First-principles data

1. C3N [Cmmm]: optPBE-vdW cell volume per atom 13 Å³/atom
2. UCu2Si2 [P4/nmm]: AM05 electronic density of states near the Fermi level (within about 0.2 eV) 1.672 states/eV per atom, spin polarization near the Fermi level 78.95 %, maximum site-projected spin moment 1.933 Bohr magnetons; vs observed: UCu2Si2 (I4/mmm): ordered moment = 2 μB (for U, neutron powder diffraction)
3. VFeNi4 [Cmmm]: DFT (PBEsol) (remark: doubtful) bulk modulus K 223 GPa
4. TiMo5Ge2 [P-4m2], under 12 GPa pressure: DFT (r2SCAN) cell parameter a 4.888 Å, unit-cell edge length c 4.818 Å, crystal density 9.707 g cm⁻³, nearest-neighbor distance averaged over all atoms 2.492 Å
5. chalcopyrite CuGaTe2 [I-42d], uniaxially strained by +1% along [110]: GLLB-SC hole effective mass (harmonic mean over directions) 0.159 m_e; vs observed: CuGaTe2 (I-42d): hole mass = 0.65 m_e (powder, doped, 300 K, density-of-states mass from measured Seebeck and Hall data)
6. Ag2Sb2MnSe6 [C2/m]: DFT (PBEsol) enthalpy of formation -0.2 eV per atom
7. Hf2S [P63/mmc]: RPA@r2SCAN enthalpy of formation -1.2 eV per atom
8. MnPt2Ni8 [C2/m]: DFT (r2SCAN) enthalpy of formation -0.1 eV per atom
9. AuScO2 [R-3m]: r2SCAN+D3(BJ) enthalpy of formation -2.5 eV per atom
10. B2 MgO, under 8 GPa pressure: LMBJ calculated E_gap 5.4 eV; vs observed: MgO (Fm-3m) at ambient pressure: band gap = 7.8 eV
11. Ni2CuAl3 [P3m1], at the lattice parameters of Ni2AgAl3: DFT (r2SCAN) nearest-neighbor distance averaged over all atoms 2.508 Å, average nearest-neighbor distance at the 12-coordinate Cu site 2.703 Å
12. Cu2Al2SeTe3 [C2]: DFT-LDA cell volume per atom 25 Å³/atom